DFT results

Experiment gives HfPd2Sn (Fm-3m) a = 6.527 Å (cubic MnCu2Al-type full Heusler, 300 K, powder XRD). Within r2SCAN, Heusler HfPd2Sn is found to have a density of 12.00 g/cm³, a mean distance to the nearest neighbour of 2.840 Å, a lattice constant a of 6.559 Å and a mean distance from the Hf site to its 8 nearest neighbours of 2.840 Å. Co4Ni5 (I4/mmm) was studied in PBEsol, where its density equals 9.409 g/cm³, its mean distance to the nearest neighbour equals 2.433 Å, its lattice constant a equals 7.333 Å, its lattice constant c equals 3.473 Å and its mean distance from the Ni site to its 12 nearest neighbours equals 2.450 Å. Within HSE06, Cs4Mg2SiSn (Amm2) is found to have a density of 3.314 g/cm³, a mean distance to the nearest neighbour of 3.317 Å, a lattice constant a of 6.868 Å, a lattice constant b of 11.99 Å, a lattice constant c of 8.849 Å and a mean distance from the Mg site to its 2 nearest neighbours of 2.687 Å. Within r2SCAN, LaAgZn2Al (Imm2) is found to have a density of 6.550 g/cm³, a mean distance to the nearest neighbour of 2.719 Å, a lattice constant a of 4.328 Å, a lattice constant b of 4.352 Å, a lattice constant c of 10.89 Å and a mean distance from the La site to its 16 nearest neighbours of 3.408 Å. Within r2SCAN, BC2Ga3Rh4Y2 (Amm2) is found to have a density of 7.283 g/cm³, a mean distance to the nearest neighbour of 2.075 Å, a lattice constant a of 5.500 Å, a lattice constant b of 5.426 Å, a lattice constant c of 12.74 Å and a mean distance from B to its nearest neighbour of 1.534 Å. Within r2SCAN, GaIn2Sn3Sr2Zn2 (C2) is found to have a density of 6.146 g/cm³, a mean distance to the nearest neighbour of 2.832 Å, a lattice constant a of 6.782 Å, a lattice constant b of 11.29 Å, a lattice constant c of 6.809 Å and a β of the conventional cell of 94.76 °. Ca3S2Se (P-3m1) was studied in r2SCAN, where its density equals 3.013 g/cm³, its mean distance to the nearest neighbour equals 2.881 Å, its lattice constant a equals 4.089 Å, its lattice constant c equals 10.02 Å and its mean distance from the Ca site to its 6 nearest neighbours equals 2.892 Å. AlBa2NbO6 (Fm-3m) was studied in PBEsol, where its density equals 6.519 g/cm³, its mean distance to the nearest neighbour equals 2.137 Å, its lattice constant a equals 7.936 Å and its mean distance from the Ba site to its 12 nearest neighbours equals 2.806 Å. Al2BaPtZn (I4mm) was studied in r2SCAN, where its density equals 6.880 g/cm³, its mean distance to the nearest neighbour equals 2.731 Å, its lattice constant a equals 4.382 Å, its lattice constant c equals 11.36 Å and its mean distance from the Ba site to its 16 nearest neighbours equals 3.496 Å. Within r2SCAN, Al6AsN5 (P31m) is found to have a density of 3.567 g/cm³, a mean distance to the nearest neighbour of 1.937 Å, a lattice constant a of 5.637 Å, a lattice constant c of 5.191 Å and a mean distance from the Al site to its first shell of neighbours of 1.922 Å. C4Ti3V (I4/mmm) was studied in r2SCAN, where its density equals 5.143 g/cm³, its mean distance to the nearest neighbour equals 2.129 Å, its lattice constant a equals 4.281 Å, its lattice constant c equals 8.548 Å and its mean distance from the V site to its 6 nearest neighbours equals 2.132 Å. Within r2SCAN, CdO6Ta2 (C2/m) is found to have a density of 7.890 g/cm³, a mean distance to the nearest neighbour of 1.912 Å, a lattice constant a of 9.972 Å, a lattice constant b of 3.792 Å, a lattice constant c of 7.053 Å and a β of the conventional cell of 115.8 °.